First-principles data

| Crystal | Symmetry | Case | Theory | Result | measured |
|---|---|---|---|---|---|
| HfZr2GeO8 | P2/m | - | DFT-PBE | density 6.382 g/cm³; mean distance to the nearest neighbour 2.021 Å; lattice constant a 4.784 Å; lattice constant b 3.188 Å; lattice constant c 9.581 Å; β of the conventional cell 91.03 ° | - |
| ordered W0.5Mo0.5S2 | C2/m | at 3 GPa | HSEsol | computed smallest direct gap 2.034 eV | W0.5Mo0.5S2 (alloy, 2H, P63/mmc) at ambient pressure: smallest direct gap 1.94 eV (80 K, reflectance spectroscopy) |